Calculated properties

1. coloradoite (mercury telluride): r2SCAN+D4 K0 42 GPa [experiment: bulk modulus 42.3 GPa]
2. skutterudite iridium triarsenide: rVV10 calculated E_gap 0.0 eV
3. BaFeO10Si4 in P4/ncc, tetragonal: revPBE magnetization M 0.2 μ_B/atom
4. chalcopyrite copper aluminum diselenide: B3LYP calculated minimum direct energy gap 2.43 eV [experiment: band gap 2.67 eV (295 K)]
5. Heusler Pd2ZrAl in Fm-3m: RPBE ΔHf -0.8 eV/atom
6. tetraindium tritelluride in Pnnm, orthorhombic: HSE06 calculated minimum direct energy gap 0.62 eV [experiment: band gap 0.46 eV]
7. α-ThSi2-type lanthanum disilicide in I41/amd, tetragonal: GGA-PBEsol atomic volume 21 Å3/atom
8. Ba2InTe5Y in Cmc21, orthorhombic: r2SCANh length of lattice vector a 4.560 Å, cell parameter along the b axis 20.437 Å, c-axis lattice parameter 14.343 Å [experiment: a = 4.514, b = 20.087, c = 14.093 Å (153 K, diffraction, on the paper's own axes)]
9. Gd3Ga5O12 in Ia-3d: HSE06 length of lattice vector a 12.380 Å [experiment: a = 12.376 Å (garnet, high-purity stoichiometric)]
10. Hg3Te4Tl2 in C2/c, monoclinic: AM05 atomic volume 32 Å3/atom [experiment: volume 31.42 Å³/atom (293 K, diffraction)]
11. Eu2O2(SO4) in C2/c: r²SCAN Eu spin moment 5.98 μ_B, O spin moment 0.16 μ_B
12. antifluorite beryllium carbide: r2SCAN+rVV10 cohesive energy per atom 5.46 eV/atom [experiment: cohesive energy 5.12 eV per atom (cubic, atomization energy from thermochemical data at 298 K)]
13. AuCu3-type LuPd3: r²SCAN cohesive energy per atom 5.06 eV/atom
14. B20 GeRu: r²SCAN atomic volume 14 Å3/atom
15. Na2B8O13 in P21/c: optB86b-vdW atomic volume 10 Å3/atom [experiment: volume 10.60 Å³/atom (diffraction)]
16. cesium triborate in P212121, orthorhombic, structure relaxed at the r²SCAN level: r2SCANh calculated minimum direct energy gap 7.01 eV [experiment: optical gap 7.42 eV (absorption edge)]
17. δ-titanium hydride: SCAN magnetization M 0.1 μ_B/atom
18. strontium yttrium tantalate in P21/c, monoclinic: HSEsol calculated E_gap 5.5 eV [experiment: band gap 4.7 eV (powder, diffuse reflectance)]
19. B2 nitinol in Pm-3m, cubic: BEEF-vdW isotropic shear modulus 27.9 GPa, orientation-averaged Young's modulus 78.9 GPa, Poisson coefficient ν in the isotropic approximation 0.415, elastic stiffness c11 172 GPa, elastic stiffness c12 147 GPa, elastic stiffness c13 147 GPa [experiment: Young's modulus 83 GPa (austenite, approximate), Poisson's ratio 0.33 (austenite), C11 180 GPa (B2), C12 150 GPa (B2); TiNi (phase not stated): shear modulus 27 GPa (parent (austenite) phase)]
20. Ba8S15Sn4 in Pca21, orthorhombic, structure from r2SCAN with the rVV10 vdW correction: B3LYP calculated minimum direct energy gap 3.26 eV [experiment: band gap 2.31 eV (orthorhombic)]
21. MgSe4SnSr in Fdd2, orthorhombic: rVV10 length of lattice vector a 22.093 Å, cell parameter along the b axis 22.165 Å, c-axis lattice parameter 13.588 Å [experiment: a = 21.76, b = 21.858, c = 13.406 Å (293 K, diffraction, on the paper's own axes)]
22. cubic potassium niobate: GGA-PBEsol atomic volume 13 Å3/atom [experiment: KNbO3 (P4mm): volume 12.98 Å³/atom (diffraction)]
23. half-Heusler titanium cobalt antimonide: GGA-PBEsol Ti spin moment 0.00 μ_B, Co spin moment 0.00 μ_B
24. monoclinic MoO2 in P21/c: r2SCAN+rVV10 cohesive energy per atom 6.06 eV/atom [experiment: cohesive energy 6 eV per atom (heat of atomization of crystalline solid)]